Computed values

Formula & Space group & System & Method & Volume [Å³/atom] & measured \\
\hline
Y2SbTe & R3m & - & PBEsol & 28.8 & - \\
TiRhAl6 & P4/mmm & - & PET-OMAD-S (machine-learned potential) & 14.9 & - \\
La5P4As & Immm & - & PBEsol & 27.1 & - \\
KNi2Se2 & I4/mmm & at 4 GPa & rev-vdW-DF2 & 18.3 & KNi2Se2 (I4/mmm) at ambient pressure: volume = 20.49 Å³/atom (diffraction) \\
Ca3SnF2 & Cmcm & - & r2SCAN & 22.9 & - \\
TaNb2Au6 & R-3m & under 6 GPa pressure & r²SCAN+SOC & 16.6 & - \\
HfMoSi2C4 & P3m1 & biaxially strained by -2% in the (0001) plane & SevenNet-l3i5 (machine-learned potential) & 12.4 & - \\
Y4Se3S3 & Pmc2_1 & - & r2SCAN & 23.3 & - \\
Ag2ZnSnS4 & I-42m & +0.5% biaxial strain in the (001) plane & r²SCAN+rVV10 & 22.6 & - \\
InAl3Sb2As2 & Cm & biaxially strained by +0.8% in the (010) plane & PBEsol & 27.4 & - \\
BaAuAs & P-6m2 & - & rSCAN & 27.9 & - \\
PtAu & Pmmn & - & LDA & 15.8 & - \\
Zn2STe & P-4m2 & -0.8% uniaxial deformation along [001] & PET-OMAD-S+D3(BJ) (machine-learned potential) & 22.5 & - \\
B2AsP & Cm & - & HISS & 12.4 & - \\
RhPdO2 & R-3m & - & PET-OMat-S (machine-learned potential) & 12.3 & - \\
CaAuZn2Sn & I4mm & - & r²SCAN+SOC & 21.3 & - \\
Sr3SSe2 & Immm & - & HSE06 & 29.7 & - \\
NiAs-type TiAs & P6_3/mmc & under 4 GPa pressure & PBEsol & 16.6 & - \\
Ba4Po3S & Pm-3m & - & r²SCAN+D3(BJ)-ATM & 43.0 & - \\
SnHgSeTe & Pmc2_1 & - & SCAN+rVV10 & 27.8 & - \\
In2O3 & P63/mmc & - & LC-ωPBE+SOC & 13.1 & In2O3 (R-3c): volume = 12.61 Å³/atom (diffraction) \\
HfAu2Zn & Fm-3m & - & SCAN & 17.1 & - \\
Sr2N2Cl & C2/c & - & PBEsol & 19.2 & - \\
Nb3In & Cmcm & - & PET-OMat-S (machine-learned potential) & 19.1 & Nb3In (Pm-3n): volume = 18.64 Å³/atom (diffraction) \\
Ga3NPSb & P3m1 & under 4 GPa pressure & HSEsol & 18.4 & - \\
Cd4S3Te & Cm & - & Stillinger-Weber (force field) & 26.9 & - \\
Al2Ga2AsSb3 & Pmm2 & - & optB88-vdW & 28.3 & - \\
AuInSe2 & R-3m & - & HSE06 & 27.7 & - \\
Y6Al2C & Fm-3m & - & PBEsol & 24.5 & - \\
MgZrAuPd & F-43m & - & r²SCAN+SOC & 18.0 & - \\
Mg2Hg2Se3Te & P3m1 & biaxially strained by +2% in the (0001) plane & SevenNet-l3i5+D3(BJ) (machine-learned potential) & 30.0 & - \\
TeF6 & Im-3m & under 8 GPa pressure & rVV10 & 14.4 & - \\